Compound & Space group & Case & experiment & Method & Remark & Result \\
\hline
CsVS$_3$ & #20 & - & - & rev-vdW-DF2 & doubtful: it includes the strain energy of another functional's geometry & formation enthalpy -1.15 eV/atom \\
MoP & #194 & - & MoP (P-6m2): band gap 0 eV (a metal, no gap) & HISS & - & computed band-gap energy 0.00 eV \\
K & #229 & +2% biaxial strain in the (001) plane & unstrained K (Im-3m): volume 72.23 Å³/atom (78 K, diffraction) & optPBE-vdW & - & average volume per atom 71.9 Å^3/atom \\
KSrMg$_4$ & #216 & - & - & LDA & doubtful & density of states within about 0.2 eV of the Fermi energy 0.740 states/eV per atom \\